Computed values

1T-VTe2 [P-3m1], spins ferromagnetic by LDA (remark: doubtful) -> cell volume per atom 22.6 A^3/atom; vs measured: VTe2 (C2/m): volume = 24.47 Å³/atom (diffraction)
Co5Ir4Ni [P-6m2, #187] by MACE-MPA-0 (machine-learned potential) (remark: without LO-TO splitting) -> ω_max(Γ) 251 cm-1
NbSSe5Ti2 [P3m1, #156], (0001) biaxial strain, ε∥ = +3%, ε⊥ = 0 by r2SCAN+rVV10 -> average nearest-neighbor distance ⟨dNN⟩ 2.564 Å, shortest Se–neighbor distance in the first coordination shell 2.566 Å, longest Se bond length in the first coordination shell 2.627 Å
Ca2Ta2O7 [C2/m] by HSE -> formation enthalpy -3.15 eV per atom